According to vdW-DF-cx+U+SOC, FrMnBr2Cl in Cmcm (remark: not the ground state) has a net magnetization of 1.0 μB/atom.
At the DFT (r2SCAN) level, zinc-blende AlN ([111] axis strained uniaxially by -0.75%) (remark: without LO-TO splitting) shows an ω_max(Γ) of 678 cm^-1. In experiments on AlN (F-43m), the highest zone-centre phonon is 646 cm⁻¹ (film, infrared spectroscopic ellipsometry).
According to hybrid DFT (HSE06), Cs2PbBr4 in C2/m (-2% isotropic strain within the (010) plane) has a calculated band gap of 3.6 eV.
At the DFT (PBEsol) level, NaLi2AcP2 in P-3m1 (-4.5% biaxial strain in the (0001) plane) shows a min. optical phonon freq. at Γ (imag. as negative) of 109.0 cm^-1.
According to PET-OMAD-S (machine-learned potential), Ti3MoIr2 in Cmmm has a Hill-averaged shear modulus GH of 84.29 GPa, a Young's modulus (Voigt–Reuss–Hill average) of 222.5 GPa, an isotropic Poisson ratio (VRH) of 0.320, a polycrystalline longitudinal elastic wave velocity vl of 5.202 km/s, a transverse wave speed cT in a polycrystalline solid of 2.676 km/s and a Debye temperature derived from elastic moduli of 364.5 K.
According to HISS+SOC, Cd4SSe2Te in R3m has an average volume per atom of 29 A^3/atom.
At the PET-OMAD-S (machine-learned potential) level, AuCd2Ga in R3m shows an enthalpy of formation of 0.0 eV/atom.
According to PET-MAD-S 1.6 (machine-learned potential), NaAlTe2 in I-42d (same cell size and shape as AgAlTe2) (remark: without LO-TO splitting) has an ω_max(Γ) of 348 cm^-1.
According to hybrid DFT (HSE06), BeIn2SnAs2P2 in C2 has a min. optical phonon freq. at Γ (imag. as negative) of 76.17 cm^-1.
According to DFT (r2SCAN), Cs2ZrBr5I in I4mm (+1.6% isotropic strain within the (100) plane) (remark: without LO-TO splitting) has an ω_max(Γ) of 225 cm^-1.
According to GW (G0W0@PBEsol), B2 RhAl (-1% isotropic strain within the (110) plane) has a calculated band gap of 0.0 eV.
At the TM level, Ti2NiB2 in Cmmm shows a N(E) within ~0.2 eV of EF of 0.643 states/eV per atom.
According to PET-OMAD-S (machine-learned potential), SrLaAl2Si2 in P-3m1 (remark: without LO-TO splitting) has an ω_max(Γ) of 417 cm^-1.
According to WC, Na3Sr3AsSb2 in P-62m (at 3 GPa) has an average volume per atom of 28 A^3/atom.
At the hybrid DFT (HSE06) level, BeCdO2 in Pmn2_1 (remark: without LO-TO splitting) shows an ω_max(Γ) of 845 cm^-1.
At the DFT (r2SCAN) level, Ir4BiSb3P4 in P1 shows a maximum phonon frequency at Γ (simulation cell) of 463.6 cm^-1 and a mixing energy relative to IrSbP and IrBiP in the P21/c structure of 6.509 meV per atom.